Calculated properties

According to GW (G0W0 from PBE), BrClInTl [P4mm, tetragonal] (ε_[001] = +2%, uniaxial) (remark: doubtful: the step to a band edge, which was taken from another method's bands, may not hold here) has a theoretical minimum direct band gap of 2.997 eV.
At the LDA level, HfN4NbTi2 [Pmm2, orthorhombic] (remark: doubtful: it includes the strain energy of another functional's geometry) shows a formation enthalpy of -1.97 eV per atom.
At the PBE+D3(BJ) level, InGa3Se2S2 [P3m1] (-2.25% biaxial strain in the (0001) plane) shows a ΔE vs. the undeformed cell of 9.248 meV per atom and a mean in-plane stress (negative in compression) of -2.717 GPa.
At the PBEsol level, cesium calcium hydride [Pm-3m, cubic] (+2% equibiaxial strain in (111)) shows a hole effective mass mh* harmonically averaged over directions of 0.811 m_0, a ΔE vs. the undeformed cell of 2.420 meV per atom and a mean in-plane stress (negative in compression) of 1.093 GPa.
According to PBE+U, B6Gd2Ni2Ru [Cmmm, orthorhombic] has a largest atomic spin magnetic moment of 6.870 μB.
At the WC level, N8Nb7Ti [P2/m, monoclinic] shows an electronic density of states near the Fermi level (within about 0.4 eV) of 0.434 states/eV per atom.
At the RPBE level, ordered Mg0.5Cd0.5S [R3m, rhombohedral] (+2% biaxial strain parallel to (0001), zero out-of-plane strain) shows a frequency of the lowest Γ-point optical mode (negative values denote imaginary frequencies) of 68.02 1/cm.
At the PBE level, LuYCo8B8 [P-4m2] shows a net magnetic moment μ of 0.00 μ_B/atom.
According to PBE+D2, a nanosheet of Cl6CrTi has a VBM depth below vacuum of 5.22 eV.
According to PBEsol, NaSc2FeO6 [R-3] has a frequency of the lowest Γ-point optical mode (negative values denote imaginary frequencies) of 156.6 1/cm.
According to LDA, BiO4Ta [Cmcm, orthorhombic] has a formation enthalpy of -2.57 eV per atom.
According to HSE06@PBE, Li2NbO6Ta [R-3, rhombohedral] (ε_[0001] = -3.6%, uniaxial) has a theoretical bandgap of 4.78 eV.
According to PBE+U, Mg3MnO8Si2 [P21/c, monoclinic] has a formation enthalpy of -3.06 eV per atom.
At the PBEsol level, BaIPSr [R3m, rhombohedral] (remark: without LO-TO splitting) shows a highest-frequency Γ mode without LO–TO splitting of 216 1/cm.
According to r²SCAN+SOC, HfMo3N4 [P-3m1, trigonal] (-4.5% equibiaxial strain in (0001)) has an electronic density of states near the Fermi level (within about 0.2 eV) of 0.328 states/eV per atom.
At the vdW-DF-C09 level, WZ indium phosphide shows a C33 of 124.7 GPa, a C44 of 24.23 GPa, a νH of 0.300, an estimated Vickers hardness (empirical correlation) of 4.466 GPa, a polycrystalline P-wave velocity of 4.722 km/s and a polycrystalline transverse sound velocity of 2.522 km/s. Experimentally, InP (F-43m) has a Poisson's ratio of 0.36 and a transverse speed of sound of 3.1 km/s. Experimentally, InP (zinc blende, F-43m) has a microindentation hardness of 430 kgf/mm² (20 g load, PMT-3 microhardness tester). Experimentally, InP (zincblende, F-43m) has a longitudinal speed of sound of 5.13 km/s (300 K).
According to GFN1-xTB (tight binding), hexagonal close-packed palladium (remark: without LO-TO splitting) has a highest-frequency Γ mode without LO–TO splitting of 181 1/cm.
At the PBE level, ordered Sn0.75Si0.25O2 [Cmmm, orthorhombic] (ε_[001] = +2%, uniaxial) shows a longest O bond length in the first coordination shell of 2.084 Å and an average transverse strain of -0.685 %.
According to EAM (force field), Co3PdNi3 [R3] has a V/N of 11.7 Å³/atom.
According to PBEsol, CoRu [Pm-3m, cubic] has a formation enthalpy of 0.38 eV per atom.
According to r²SCAN+D4, monoclinic ClKO3 has a static dielectric constant of 4.4. Experiment gives it a static permittivity of 5.1 (298 K, at 2 MHz).
According to TPSS, CoSn3 [P42/mnm, tetragonal] (remark: doubtful: it includes the strain energy of another functional's geometry) has a formation enthalpy of 0.09 eV per atom.
According to PBE, zirconium nitride [Fm-3m, cubic] (lattice parameters set to InN values) has a bulk modulus B0 of 184 GPa. Experimentally, unstrained ZrN (Fm-3m) has a bulk modulus of 216 GPa (single crystal, from measured single-crystal elastic constants).
At the PBEsol level, trimolybdenum silicide [Pm-3n, cubic] (lattice parameters set to Cr3Si values) shows a theoretical bandgap of 0.00 eV.
According to r²SCAN, YScAl2N4 [Cm] has a hole effective mass mh* harmonically averaged over directions of 0.556 m_0.
At the PBEsol level, CoPd [Pm-3m, cubic] (remark: doubtful) shows a Fermi-surface average of vF of 2.359 10⁵ m/s.
At the rev-vdW-DF2 level, Al2AsB2N3 [R3m, rhombohedral] (external pressure of 1 GPa) shows an electronic density of states near the Fermi level (within about 0.2 eV) of 0.098 states/eV per atom.
At the HSE06@PBE level, InRbS2 [I-42d, tetragonal] (lattice parameters set to KInS2 values) shows a theoretical minimum direct band gap of 3.096 eV.
At the PET-OMat-S (machine-learned potential) level, NiPd2PtSi4 [Pm, monoclinic] (remark: without LO-TO splitting) shows a highest-frequency Γ mode without LO–TO splitting of 405 1/cm.
At the BLYP level, titanium orthosilicate [F-43m, cubic] shows a theoretical minimum direct band gap of 4.027 eV.
At the PBE level, zirconium disilicide [Fddd, orthorhombic] (lattice parameters set to TaSi2 values) (remark: without LO-TO splitting) shows a highest-frequency Γ mode without LO–TO splitting of 450 1/cm.
At the PBEsol level, L12 Pd3Sc shows a frequency of the lowest Γ-point optical mode (negative values denote imaginary frequencies) of 141.0 1/cm.